DFT results

Calculations on CuMg4As3 (P-6m2) with PBE+D3(BJ) yield a computed E_g of 0.00 eV. With GW (G₀W₀@PBE), we obtain for rutile MgF2 (P42/mnm) a computed E_g of 11.12 eV. Experimentally, it has a band gap of 12.2 eV. With PBE+D3, we obtain for Au2CuIn3Sn6 (P3m1) a computed E_g of 0.00 eV. Calculations on orthorhombic barium iodide (Pnma) (under uniaxial strain of +1.5% in the [100] direction) with PBE0 yield a computed E_g of 5.14 eV. Calculations on O1-nickel dioxide (P-3m1) (biaxial ε_∥ = +1%, (0001) plane) with PBE yield a computed E_g of 0.77 eV. With GW (G₀W₀@PBEsol), we obtain for cubic strontium titanate (Pm-3m) a computed E_g of 3.26 eV. When SrTiO3 (Pm-3m) is measured, the band gap is 3.2 eV (bulk). With r2SCAN0, we obtain for vacancy-ordered double perovskite cesium hexabromostannate a computed E_g of 3.38 eV. With HSE06@PBE, we obtain for BiIn2O6Y (P-3m1) (biaxial ε_∥ = +4.5%, (0001) plane) a computed E_g of 2.69 eV. With PBEsol, we obtain for Ga2PSb (P-4m2) (on the lattice of In2PSb) a computed E_g of 0.00 eV. With PBEsol, we obtain for O6SnSr2Zr (I4/m) (biaxial ε_∥ = +1.5%, (100) plane) a computed E_g of 3.90 eV. With HSE06@PBE, we obtain for ordered AlP0.5As0.5 (R3m) ((0001)-plane biaxial strain: +2.4%, cell clamped out of plane) a computed E_g of 2.14 eV. With vdW-DF-C09, we obtain for Fe6Ge3LuSi3 (P-6m2) (+2.4% strain along the [0001] axis, no transverse cell relaxation) a computed E_g of 0.00 eV. Calculations on ordered Sn0.5Si0.5O2 (Cmmm) (biaxial ε_∥ = +1%, (010) plane) with PBE yield a computed E_g of 1.64 eV. Calculations on yttrium oxide (R-3c) (in the In2O3 lattice) with PBE0@PBE yield a computed E_g of 7.19 eV. As measured, unstrained Y2O3 (Ia-3) has a band gap of 5.5 eV. Calculations on stishovite (SiO2) (P42/mnm) (+2.25% shear strain between [001] and [110]) with PBE yield a computed E_g of 5.02 eV. Experiment gives unstrained SiO2 (P42/mnm) an optical gap of 8.75 eV (single crystal, 290 K, optical absorption threshold). With HSE06, we obtain for ordered Ge0.25Si0.75 (P3m1) a computed E_g of 0.99 eV. With HSE06@PBE, we obtain for ordered CdSn0.5Ge0.5O3 (R3) ((0001)-plane biaxial strain: +2.4%, cell clamped out of plane) a computed E_g of 2.21 eV. With HSE06, we obtain for CdClS2Sc (P2/m) a computed E_g of 1.88 eV. Calculations on RuCu3 (C2/m) with LDA yield a computed E_g of 0.00 eV. With optB88-vdW, we obtain for CuH2Li (I-42d) a computed E_g of 1.99 eV. With r2SCAN, we obtain for MnSe (P63/mmc) a computed E_g of 1.10 eV. As measured, MnSe (NaCl type, Fm-3m) has a band gap of 2.5 eV. With LDA, we obtain for Pb3S8Si (R-3m) (in the Sn3SiS8 lattice) a computed E_g of 0.00 eV. With PBE+D3(BJ), we obtain for beta-Bi2Pd a computed E_g of 0.00 eV. In experiments on it, the band gap is 0 eV (a metal, no gap). Calculations on rock-salt aluminum nitride with GW (G₀W₀@PBE) yield a computed E_g of 6.09 eV. In the lab, AlN (2H, P63mc) shows a band gap of 6.2 eV (300 K). Calculations on ordered HgS0.6Se0.2Te0.2 (R3m) with PBE yield a computed E_g of 0.00 eV. With HSE06@PBE, we obtain for ordered Ga0.625Al0.375As (P3m1) (ordered P3m1 structure with 12% unlike-atom pairs) a computed E_g of 1.25 eV. Calculations on MgI2 (R-3m) (-2.4% biaxial strain in the (0001) plane, other dimensions held) with HSE06@PBE yield a computed E_g of 4.02 eV. With vdW-DF, we obtain for S3SeSnZr (P3m1) (under uniaxial strain of -0.75% in the [1-100] direction) a computed E_g of 0.39 eV. With GW (G₀W₀@PBE), we obtain for AgCl2Li (R-3m) a computed E_g of 4.39 eV. With PBE0, we obtain for lead tetrafluoride (I4/mmm) (in the SnF4 lattice) a computed E_g of 4.55 eV. Calculations on Bi2CdGe (P-4m2) with LAK yield a computed E_g of 0.00 eV. Calculations on Sr2TiSnO6 (Fm-3m) with HSEsol yield a computed E_g of 4.68 eV.